{"compound": "monoclinic C8H8N2O2", "space_group": "#15", "method": "HISS", "mean electron mass [m_e]": 1.81}
{"compound": "monoclinic ordered K2Cd0.5Zn0.5Sn", "space_group": "#12", "system": "ordered, space group C2/m, 33% unlike pairs", "method": "HSE06 hybrid DFT", "calculated band gap [eV]": 0.45}
{"compound": "cubic Mo4Au3O12", "space_group": "#204", "system": "in the Mo4Cu3O12 lattice", "method": "HSE06 hybrid DFT", "calculated band gap [eV]": 0.00}
{"compound": "monoclinic AlPSe", "space_group": "#11", "method": "HSE06+D3", "bulk modulus [GPa]": 19}
{"compound": "orthorhombic CuNiSbS3", "space_group": "#19", "system": "biaxially strained by +1% in the (001) plane", "method": "B3PW91", "calculated band gap [eV]": 1.80}
{"compound": "monoclinic C6Br6", "space_group": "#14", "method": "r2SCAN+D3(BJ)", "mean electron mass [m_e]": 0.62}
{"compound": "rhombohedral CuGaSi2O6", "space_group": "#146", "system": "biaxially strained by -2% in the (0001) plane", "method": "DFT (PBEsol)", "mean electron mass [m_e]": 0.37}
{"compound": "triclinic ordered Ba0.5Sr0.25Ca0.25Se0.75S0.25", "space_group": "#1", "method": "SevenNet-l3i5 (machine-learned potential)", "bulk modulus [GPa]": 40}
{"compound": "monoclinic AuCl3", "space_group": "#14", "system": "+3% (001) biaxial strain, out-of-plane dimension fixed", "method": "rev-vdW-DF2", "mean electron mass [m_e]": 2.03}
{"compound": "tetragonal AgAlSe2", "space_group": "#115", "method": "r2SCAN+D3(BJ)", "calculated band gap [eV]": 1.35, "observed": "AgAlSe2 (chalcopyrite, I-42d): band gap = 2.55 eV"}
{"compound": "Sn5STe4", "space_group": "R-3m", "system": "at 4 GPa", "method": "N12", "volume [Å³/atom]": 27.5}
{"compound": "orthorhombic Cd3CaO4", "space_group": "#65", "system": "in the Sr3CaO4 lattice", "method": "HSE06 hybrid DFT", "calculated band gap [eV]": 0.91}
{"compound": "cubic PbIn2O4", "space_group": "#227", "system": "in the CaIn2O4 lattice", "method": "r2SCAN meta-GGA", "Poisson's ratio (Hill average)": 0.444, "longitudinal speed of sound in a polycrystal [km/s]": 4.923, "transverse speed of sound in a polycrystal [km/s]": 1.564, "elastic Debye temperature [K]": 218.0}
{"compound": "rhombohedral Ba3Mo2O9", "space_group": "#166", "method": "PET-OMat-S (machine-learned potential)", "lowest optical phonon at the zone centre (negative if imaginary) [cm⁻¹]": -131.4}
{"compound": "cubic MnRuPt6", "space_group": "#225", "method": "SevenNet-l3i5 (machine-learned potential)", "bulk modulus [GPa]": 246}
{"compound": "L12 VPd3", "system": "biaxially strained by -1% in the (001) plane", "method": "DFT (PBEsol)", "volume [Å³/atom]": 14.1, "observed": "unstrained VPd3 (I4/mmm): volume = 14.34 Å³/atom (diffraction)"}
{"compound": "1T-PtSe2", "space_group": "P-3m1", "system": "+1.5% biaxial strain in the (0001) plane", "method": "DFT-LDA", "lowest optical phonon at the zone centre (negative if imaginary) [cm⁻¹]": 160.8}
{"compound": "triclinic ordered AgZnAl0.5Ga0.5Se3", "space_group": "#1", "method": "MACE-MPA-0 (machine-learned potential)", "volume [Å³/atom]": 25.0}
{"compound": "rhombohedral La3Y3Pd8", "space_group": "#146", "method": "DFT (PBEsol)", "energy of formation [eV/atom]": -0.83}
{"compound": "Nb2O5", "space_group": "P-1", "system": "at 12 GPa", "method": "HSE06+D3", "calculated band gap [eV]": 3.66, "observed": "Nb2O5 (phase not stated): band gap = 3.4 eV (n-type)"}
{"compound": "PbMg2O3", "space_group": "Immm", "method": "HSE06 hybrid DFT", "energy of formation [eV/atom]": -2.07}
{"compound": "Pb8SiC7", "space_group": "P3m1", "system": "at 2 GPa", "method": "r2SCAN+rVV10", "volume [Å³/atom]": 18.8}
{"compound": "rhombohedral COS", "space_group": "#160", "system": "under 2 GPa pressure", "method": "optPBE-vdW", "calculated band gap [eV]": 4.33}
{"compound": "rhombohedral CaLa2HfO6", "space_group": "#148", "method": "HSE06+BSE", "remark": "doubtful", "binding energy of the lowest direct exciton [eV]": 0.720, "energy of the lowest bright exciton [eV]": 5.432, "onset of strong absorption (10 per μm) [eV]": 5.326, "reflectance at 589 nm [%]": 12.76, "refractive index at 589 nm": 2.111}